Simulation summary

Calculations on Mg4Ni2Y in P4_2/mnm with r2SCAN yield an average volume per atom of 19.1 A^3/atom.
Calculations on KGaH4 in P42/nmc with r2SCAN yield an average volume per atom of 15.6 A^3/atom. Experimentally, KGaH4 (Pnma) has a volume of 15.26 Å³/atom (diffraction).
With r2SCAN, we obtain for GaCr3Se6 in P3m1 an average volume per atom of 21.8 A^3/atom.
With r2SCAN, we obtain for LaO4Sb in P2_1/c an average volume per atom of 13.8 A^3/atom.
Calculations on Ho2O13Te5 in P-1 with r²SCAN+rVV10 yield an average volume per atom of 14.9 A^3/atom. Measurements on Ho2O13Te5 (P-1) find a volume of 15.29 Å³/atom (diffraction).
With r2SCAN, we obtain for F13Rb2 in P-1 an average volume per atom of 15.9 A^3/atom.
With r2SCAN, we obtain for Na2LiNpS4 in P2/m an average volume per atom of 21.3 A^3/atom.
Calculations on Tl6CdCl8 in Fm-3m with r²SCAN+rVV10 yield an average volume per atom of 33.4 A^3/atom.
Calculations on Al2O9Rb2V2 in P-1 with r2SCAN yield an average volume per atom of 16.7 A^3/atom.
With r2SCAN, we obtain for CuNiTe3Zr in C2/m an average volume per atom of 24.8 A^3/atom.
Calculations on Co3CuF12Rb2 in P-1 with r²SCAN+U yield an average volume per atom of 15.0 A^3/atom.
With r2SCAN, we obtain for CaIO6Sc in P-31c an average volume per atom of 13.3 A^3/atom.